## Cu2HgZrSe2Te2 in Fmm2, -1% biaxial strain in the (100) plane
DFT-LDA results
volume: 25.5 Å³ per atom

## Au1 Bi3 Fe1 in P2₁/m
HSE06 hybrid DFT results
remark: doubtful
density of states within about 0.2 eV of the Fermi level: 0.329 states/eV per atom

## Cu3 Ni1 Sc4 in P4/mmm
r2SCAN meta-GGA results
energy of formation: -0.34 eV per atom

## Au1 La1 Si1 in P6₃mc
rSCAN results
remark: doubtful
volume: 23.3 Å³ per atom

## Hg1 P2 in C2/m
rev-vdW-DF2 results
density of states within about 0.2 eV of the Fermi level: 0.355 states/eV per atom
mean Fermi velocity: 7.484 10⁵ m/s

## Mn1 S2 Zn1 in P-4m2
PBEsol+DMFT results
largest lasting moment of a d shell in the paramagnet: 4.709 μB
largest instantaneous moment of a d shell: 4.740 μB

## Mg1 O3 Zn2 in Immm
PBEsol+D3 results
remark: doubtful: it relaxed to a cell whose proportions differ from the given one's by over 8%
energy of formation: -1.73 eV per atom

## Al1 Se3 Te1 Tl1 Zn1 in P1, (001)-plane biaxial strain: -1%
GGA-PBEsol results
volume: 26.7 Å³ per atom

## As3 In6 P2 Sb1 in P-4m2
GGA-PBEsol results
remark: without LO-TO splitting
top optical phonon: 303 cm⁻¹

## Pt1 S2 Sn1 Te2 in P3m1, (0001)-plane biaxial strain: -1%
r²SCAN+D3(BJ) results
lattice constant a: 3.796 Å
lattice constant c: 12.08 Å
density: 6.975 g/cm³
mean distance to the nearest neighbour: 2.634 Å
shortest distance from Te to its first shell of neighbours: 2.652 Å
longest distance from Te to its first shell of neighbours: 2.658 Å

## S1 Se1 Tl1 in P2₁/c
ωB97X results
theoretical band gap: 5.68 eV

## RuPt in Pmma
GGA-PBEsol results
volume: 14.2 Å³ per atom

## ordered Mo₀.₇₅W₀.₂₅N in P-6m2, +1.6% strain along the [11-20] axis, no transverse cell relaxation
MGGAC results
density of states within about 0.2 eV of the Fermi level: 0.526 states/eV per atom

## As3 Cd2 Cs1 Mg2 in P4mm
r2SCAN meta-GGA results
theoretical smallest direct gap: 1.337 eV

## FrK2F3 in P-3m1, -1.2% uniaxial strain along [0001]
GGA-PBEsol results
volume: 21.6 Å³ per atom

## monoclinic wolframite-type copper(II) tungstate, (010)-plane biaxial strain: +1%
HSE06 hybrid DFT results
remark: not the ground state
volume: 11.1 Å³ per atom
experiment: unstrained CuWO4 (P-1): volume = 11.10 Å³/atom (diffraction)

## F1 H1 O1 in P2₁2₁2₁
DD-r²SCANH results
theoretical band gap: 11.06 eV

## Al2Si2O7 in C2/m
HSE06 hybrid DFT results
density: 3.448 g/cm³
mean distance to the nearest neighbour: 1.666 Å
lattice constant a: 5.939 Å
lattice constant b: 8.000 Å
lattice constant c: 4.626 Å
β of the conventional cell: 103.2 °
experiment: Al2Si2O7 (metakaolinite): density = 2.6 g/cm³ (298 K)

## Ca2PdNiZn in Imm2
DFT-LDA results
energy of formation: -0.48 eV per atom

## Cd7 S6 Se1 in R3m
r2SCAN meta-GGA results
theoretical band gap: 1.18 eV

## Ba2 O4 Ta1 in I4/mmm, external pressure of 2 GPa
GGA-PBEsol results
remark: without LO-TO splitting
top optical phonon: 576 cm⁻¹

## B3 Ga1 P4 in P3m1
HSE06 hybrid DFT results
bulk modulus: 140 GPa

## CaTeO4 in P2/c
HSE06 hybrid DFT results
mean electron mass: 0.52 electron masses

## Al1 Ta1 in P2₁/m
DFT-LDA results
volume: 16.0 Å³ per atom

## YAu2Si2 in I4/mmm
DFT-LDA results
lowest optical phonon at the zone centre (negative if imaginary): 59.48 cm⁻¹

## Ge2 Sn1 V3 in Imm2
r2SCAN meta-GGA results
remark: doubtful
density of states within about 0.2 eV of the Fermi level: 0.634 states/eV per atom
spin polarisation near the Fermi level: -9.33 %
largest spin moment on one atom: 2.374 μB

## RbKNaBi in F-43m
GGA-PBEsol results
remark: doubtful: the gap is so narrow that the bands may be crossed or inverted
theoretical band gap: 0.12 eV

## Ba4 Mg1 Se5 in R-3m
GGA-PBEsol results
mean electron mass: 0.41 electron masses

## Pd2AgAl in P4/mmm
PET-OMat-S (machine-learned potential) results
remark: without LO-TO splitting
top optical phonon: 307 cm⁻¹

## F6 H1 Hf1 Tl1 in P1
HSE06 hybrid DFT results
theoretical band gap: 6.84 eV

## Co1 Mg1 Ni3 Sc1 in R3m
r²SCAN+rVV10 results
density of states within about 0.4 eV of the Fermi level: 0.635 states/eV per atom
spin polarisation near the Fermi level: -31.00 %
largest spin moment on one atom: 1.655 μB
energy of mixing from MgScNi4 and MgScCo4 in the F-43m structure: 19.23 meV/atom

## Al1 Ba1 Ge1 Sr1 in Amm2
r2SCAN meta-GGA results
volume: 33.6 Å³ per atom